Simulation summary

1. ordered PbS0.5Se0.5 (space group C2/m), ε_biax = -2% in the (001) plane: r²SCAN calculated smallest direct gap 0.537 eV [experiment: unstrained PbS0.5Se0.5 (alloy, Fm-3m): band gap = 0.33 eV (300 K)]
2. ZnGa2SnN4 (space group Pmm2): GGA-PBEsol bulk modulus 162 GPa
3. CuAuZnGeS4 (space group I-4): LDA mean electron effective mass 0.07 electron masses
4. Na2SiSeO6 (space group R3), +2.25% biaxial (11-20) strain at constant perpendicular cell length: r²SCAN calculated smallest direct gap 3.499 eV
5. half-Heusler ZrPdGe (space group F-43m): PBE0 calculated band gap 1.50 eV
6. ordered SrAl2Te2.5Se1.5 (space group P1): GGA-PBEsol static dielectric constant 11.4
7. ordered Cd0.5Mg0.5Se0.25Te0.75 (space group R3m): r²SCAN (remark: without LO-TO splitting) highest zone-center phonon frequency 276 cm⁻¹
8. ordered Sc0.25Ga0.5Al0.25N (space group Amm2), +1.5% [100] uniaxial strain: evGW0@r2SCAN calculated band gap 3.78 eV
9. CaCo2BP (space group I4mm): r²SCAN resistivity at 300 K 16.9 μΩ cm
10. ordered Mg0.2Cd0.6Hg0.2Se0.2Te0.8 (space group Cm): r2SCAN+D3(BJ) (remark: doubtful: it includes the strain energy of another functional's geometry) formation energy -0.57 eV per atom
11. TiIrRhPb (space group I-4m2): GGA-PBEsol density of states within about 0.2 eV of the Fermi level 0.485 states/eV per atom, mean Fermi velocity 2.542 10⁵ m/s, shear modulus (Hill average) 73.80 GPa, Young's modulus (Hill average) 197.7 GPa, elastic constant C11 262.0 GPa, elastic constant C12 182.4 GPa
12. Mn4ZnSSeTe3 (space group Cm): r²SCAN (remark: not the ground state; without LO-TO splitting) highest zone-center phonon frequency 284 cm⁻¹